PBE gives a free-standing 2D crystal of ordered W0.5Mo0.5S1.75Se0.25 (ε_biax = +1% in plane) a computed direct band gap of 1.552 eV. PBEsol predicts that ordered Cs0.5Rb0.5PbI3 (P4/mmm, no. 123) has a computed direct band gap of 1.141 eV. PBE predicts that ordered CsTlI1.5Cl1.5 (R3m, no. 160) has a computed direct band gap of 0.976 eV. HSE06@PBE predicts that ordered PbHf0.5Zr0.5O3 (P4/mmm, no. 123) (at p = 4 GPa) has a computed direct band gap of 3.509 eV. rev-vdW-DF2 predicts that GeSi3 (P3m1) (at 4 GPa) has a computed direct band gap of 0.817 eV. HSE06@PBE predicts that GeSi2N4 (P21/m, no. 11) (in the SnSi2N4 lattice) has a computed direct band gap of 4.044 eV. Measurements on unstrained NiF2 (P42/mnm) find a band gap of 9.0 eV. PBE+U predicts that rutile-type nickel difluoride (under biaxial strain of +1.2% in the (001) plane) has a computed direct band gap of 5.360 eV. PBE0@PBE predicts that Pb2CdBr6 (P3m1, no. 156) has a computed direct band gap of 3.849 eV. r2SCANh predicts that GaAl5P3As3 (P3m1) (at 1 GPa) has a computed direct band gap of 2.572 eV. mBJ predicts that Sn3SSeTe (I4mm) (+2% biaxial strain in the (100) plane, other dimensions held) has a computed direct band gap of 0.392 eV. PW91 predicts that a free-standing 2D crystal of ordered In0.5Ga0.5Te has a computed direct band gap of 1.402 eV. When unstrained MgSiO3 (enstatite, Pbca) is measured, the band gap is 8.8 eV (300 K, normal-incidence specular reflectance). PBE0 predicts that high-temperature clinoenstatite (MgSiO3) (C2/c) (+3% biaxial strain in the (001) plane, other dimensions held) has a computed direct band gap of 7.245 eV. PBE0 gives InB2N2P (P3m1, no. 156) a computed direct band gap of 1.080 eV. HSE06@PBE gives ordered LiTa0.5Nb0.5O3 (R-3, no. 148) (-3.6% axial strain in the [0001] direction) a computed direct band gap of 4.775 eV. PBE0@PBE gives ordered AlSe0.5S0.5 (R3m, no. 160) a computed direct band gap of 3.989 eV. Measurements on unstrained Sn3N4 (γ, spinel, Fd-3m) find a band gap of 1.55 eV. PBE0@PBE predicts that β-tritin tetranitride (P63/m, no. 176) (-1.5% axial strain in the [0001] direction) has a computed direct band gap of 1.977 eV. PBE predicts that YAl5N6 (R32, no. 155) has a computed direct band gap of 2.148 eV. PBEsol gives ordered Mg0.8Zn0.2O (R-3m, no. 166) a computed direct band gap of 3.379 eV. HSE06@PBE gives NaLiP2Se4 (Cm) (on the lattice of NaLiAs2Se4) a computed direct band gap of 0.566 eV. Experimentally, GaP0.5As0.5 (alloy, F-43m) has a smallest direct gap of 2.04 eV (polycrystal, 1e+17 carriers per cm³, 300 K, electroreflectance). LDA predicts that ordered GaP0.5As0.5 (P3m1, no. 156) (under biaxial strain of -3% in the (0001) plane) has a computed direct band gap of 0.981 eV. HSE06 predicts that Cu4In3GaO8 (P2/m) (+3% uniaxial strain along [100]) has a computed direct band gap of 1.932 eV. HSE06 predicts that ordered InAs0.25Sb0.75 (P-4m2, no. 115) (at p = 3 GPa) has a computed direct band gap of 0.152 eV. When unstrained InAs (zincblende, F-43m) is measured, the band gap is 0.35 eV (300 K). HSE06 gives InAs (indium monoarsenide) (under biaxial strain of -1% in the (001) plane) a computed direct band gap of 0.462 eV. GW (G0W0 from PBEsol) predicts that NaYAsBr (R3m, no. 160) (under biaxial strain of -2% in the (0001) plane) has a computed direct band gap of 2.854 eV. GW (G0W0 from PBE) gives SbSeBr (Pnma) (remark: doubtful: the step to a band edge, which was taken from another method's bands, may not hold here) a computed direct band gap of 2.104 eV. HSE06 gives a free-standing 2D crystal of GeSe (germanium(II) selenide) a computed direct band gap of 1.540 eV. As measured, unstrained SrTe (Fm-3m) has a smallest direct gap of 3.6 eV (optical spectroscopy). HSE06@PBE predicts that B1 strontium monotelluride (under biaxial strain of -1.5% in the (001) plane) has a computed direct band gap of 3.139 eV. In the lab, GeO2 (rutile, P42/mnm) shows a band gap of 4.68 eV. HSE06@PBE gives GeO2 (germanium oxide) (P-3m1, no. 164) a computed direct band gap of 4.804 eV. PBEsol0 gives Sc2Ge2Se2S3 (P3m1, no. 156) (under biaxial strain of +0.5% in the (0001) plane) a computed direct band gap of 1.932 eV. Experiment gives unstrained Ba3Zr2S7 (P42/mnm) a band gap of 1.28 eV (single crystal, 295 K, photoluminescence peak). PBEsol gives Ba3Zr2S7 (I4/mmm, no. 139) (under biaxial strain of -0.8% in the (001) plane) a computed direct band gap of 0.714 eV. PBEsol gives ordered ZnS0.5Se0.5 (P3m1, no. 156) (under biaxial strain of -3% in the (0001) plane) a computed direct band gap of 1.329 eV. PBE predicts that InGa2Al3N6 (Cm, no. 8) has a computed direct band gap of 1.857 eV.